TiPtSi2 (Pmmm); GGA-PBE; atomic volume 14.5 Å^3/atom
cubic CuRh2O4, +1.5% uniaxial strain along [110]; GGA-PBEsol; maximum spin magnetic moment on a single atom 0.225 Bohr magnetons; energy relative to the unstrained structure 0.582 meV/atom [experimental value: CuRh2O4 (I41/amd): ordered moment = 0.56 μB (for Cu, reduced by quantum fluctuations, at 4 K, by neutron diffraction, on a powder)]
Sn2SSe3 (P-3m1), -2% uniaxial strain along [1-100]; HSE06@PBE; theoretical bandgap energy 0.97 eV
ZrNbN2 (P4/mmm); PET-MAD-S 1.6 (machine-learned potential); ΔH_f -1.52 eV atom⁻¹
TiSiC2 (P63mc); GGA-PBEsol; single-crystal elastic constant C33 366.0 GPa; single-crystal elastic constant C44 33.90 GPa; ν (Hill average) 0.331; polycrystalline P-wave velocity 8.903 km s⁻¹; polycrystalline shear wave velocity 4.475 km s⁻¹; θ_D^el 660.4 K
W4VN5 (I4/m); r²SCAN; average DOS within approximately ±0.2 eV of the Fermi level 0.438 states/eV per atom; near-E_F spin polarization 54.62 %; maximum spin magnetic moment on a single atom 2.062 Bohr magnetons
RuNiCuAl (P4mm), +2% uniaxial strain along [001], other dimensions held; GGA-PBEsol; average nearest-neighbor distance ⟨d_NN⟩ 2.491 angstrom; minimum first-shell distance around Ru 2.560 angstrom; longest Ru–X distance (X = first-shell neighbor) 2.916 angstrom
MoCrO5S (Pm), -1.5% biaxial strain in the (001) plane; DFT-LDA (remark: doubtful: it relaxed to a cell whose proportions differ from the given one's by over 8%); theoretical E_g (direct) 1.061 eV
silicon(IV) sulfide (SiS2) (P63/mmc); PET-MAD-S 1.6 (machine-learned potential) (remark: doubtful: it includes the strain energy of another functional's geometry); ΔH_f -0.15 eV atom⁻¹ [experimental value: SiS2 (Ibam): formation enthalpy = -250.6 kJ/mol, or -0.8658 eV/atom (298 K)]
Ta2CN (P-6m2), -1.2% uniaxial strain along [0001]; SevenNet-0 (machine-learned potential); lowest zone-centre optic mode frequency (negative when imaginary) 88.81 cm^-1
Tl2As2TiS6 (P-3); GLLB-SC (remark: doubtful); conduction-band effective mass 1.25 m₀
HfMoO5 (Pm), +1.5% biaxial strain in the (001) plane; PET-OMat-S+D3(BJ) (machine-learned potential); energy relative to the unstrained structure 4.905 meV/atom; average of the two in-plane principal stresses (tension taken as positive) 3.740 GPa